HSE06 gives Pd8Cr (No. 139) (non-spin-polarized) a DOS near EF (about ±0.4 eV) of 0.826 states/eV per atom.
LDA predicts that GaAuF5 (No. 85) (remark: doubtful: differences from other cells or methods may come from unequal k-meshes, smearings or other settings) has a DOS near EF (about ±0.4 eV) of 0.278 states/eV per atom.
LDA gives D88 Ti5Si3 a DOS near EF (about ±0.4 eV) of 0.739 states/eV per atom.
r2SCAN predicts that AuAg3Ti3 (No. 65) (-2.4% equibiaxial strain in (010), other strain components zero) has a DOS near EF (about ±0.4 eV) of 0.483 states/eV per atom, a spin polarization P close to the Fermi level of 8.13 %, a maximum local spin moment of 0.750 μB and an average in-plane normal stress (+ tensile, − compressive) of -7.705 GPa.
PBEsol predicts that Sn4Ni8CaSr (No. 97) (+2.4% equibiaxial strain in (110), other strain components zero) has a DOS near EF (about ±0.4 eV) of 0.776 states/eV per atom, an E_strained − E_unstrained of 14.35 meV per atom and an average in-plane normal stress (+ tensile, − compressive) of 5.667 GPa.
LDA predicts that Nb5TaP6 (No. 38) (-3% equibiaxial strain in (100), other strain components zero) has a DOS near EF (about ±0.4 eV) of 0.304 states/eV per atom, an E_strained − E_unstrained of 39.58 meV per atom and an average in-plane normal stress (+ tensile, − compressive) of -14.70 GPa.
LDA gives Au3PdNi8 (No. 187) a DOS near EF (about ±0.4 eV) of 1.815 states/eV per atom, a spin polarization P close to the Fermi level of -45.38 % and a maximum local spin moment of 0.600 μB.
HSE06 predicts that Co3Zn2B2 (Cmmm) (spins alternating (100) planes) has a DOS near EF (about ±0.4 eV) of 0.207 states/eV per atom, a maximum local spin moment of 1.829 μB and a relative energy (reference: run with ferromagnetic initial moments) of 24.61 meV per Co atom.
HSE06 gives SnAl7Ir2Ba2 (No. 10) a DOS near EF (about ±0.4 eV) of 0.191 states/eV per atom.
HSE06 predicts that Ni5In2 (Cccm) (-3% biaxial strain in the (001) plane) has a DOS near EF (about ±0.4 eV) of 0.404 states/eV per atom, an E_strained − E_unstrained of 19.05 meV per atom and an average in-plane normal stress (+ tensile, − compressive) of -7.492 GPa.
HSE06 predicts that W2Rh2CoAl5 (P1) (P1 order) has a DOS near EF (about ±0.4 eV) of 0.299 states/eV per atom.
r2SCAN gives Ag3Fe2Ge (No. 194) a DOS near EF (about ±0.4 eV) of 0.655 states/eV per atom, a spin polarization P close to the Fermi level of -61.63 % and a maximum local spin moment of 3.272 μB.
PBEsol gives HfTiPd2Ni2Al2 (Pmn21) (-1% biaxial strain in the (001) plane) a DOS near EF (about ±0.4 eV) of 0.673 states/eV per atom, an E_strained − E_unstrained of 1.178 meV per atom and an average in-plane normal stress (+ tensile, − compressive) of -1.036 GPa.
optB88-vdW gives MoWNb2Se8 (No. 25) (+2.25% strain along the [100] axis, no transverse cell relaxation) a DOS near EF (about ±0.4 eV) of 0.438 states/eV per atom, an E_strained − E_unstrained of 4.973 meV per atom and a tension-positive uniaxial stress of 3.082 GPa.
HSE06 gives SiTe2 (Pa-3) (+1.6% uniaxial strain along [111], other dimensions held) a DOS near EF (about ±0.4 eV) of 0.487 states/eV per atom.
PBEsol gives FeCuO2 (No. 12) (+2.4% equibiaxial strain in (001), other strain components zero) a DOS near EF (about ±0.4 eV) of 0.620 states/eV per atom, a maximum local spin moment of 3.648 μB and an average in-plane normal stress (+ tensile, − compressive) of 4.858 GPa. Measurements on unstrained FeCuO2 (C2/m) find an ordered moment of 4.17 μB (for Fe, 4 K, neutron powder diffraction).
r²SCAN-L gives orthorhombic Al6Mn (applied [001]–[100] shear of +3.6%) a DOS near EF (about ±0.4 eV) of 0.342 states/eV per atom.
PBEsol gives CoPtFeMn (No. 44) (uniaxially strained by -2.4% along [100]) a DOS near EF (about ±0.4 eV) of 1.310 states/eV per atom, a maximum local spin moment of 2.497 μB, an E_strained − E_unstrained of 4.081 meV per atom and a tension-positive uniaxial stress of -4.506 GPa.
r2SCAN gives Ni6Cu5Al (Immm) (-1% uniaxial strain along [010]) a DOS near EF (about ±0.4 eV) of 1.010 states/eV per atom, an E_strained − E_unstrained of 0.248 meV per atom and a tension-positive uniaxial stress of -0.611 GPa.
r2SCAN predicts that V3Si4C7 (R3m) (at 7.5 GPa) has a DOS near EF (about ±0.4 eV) of 0.300 states/eV per atom.
r²SCAN+SOC predicts that Pt9Pd3Sc2Mg2 (No. 8) (Cm-type order, 33% pairs of dissimilar atoms) has a DOS near EF (about ±0.4 eV) of 0.735 states/eV per atom.
HSE12 predicts that Pt6MnMg5 (No. 71) (remark: not the ground state) has a DOS near EF (about ±0.4 eV) of 0.173 states/eV per atom, a spin polarization P close to the Fermi level of -9.29 % and a maximum local spin moment of 4.493 μB.
r²SCAN+rVV10 gives Pt3CoCu6Al2 (Cm) a DOS near EF (about ±0.4 eV) of 0.312 states/eV per atom, a spin polarization P close to the Fermi level of -10.78 % and a maximum local spin moment of 1.942 μB.
GFN1-xTB (tight binding) predicts that Ag3CuBr8 (R-3m) (at 4 GPa) has a DOS near EF (about ±0.4 eV) of 0.671 states/eV per atom.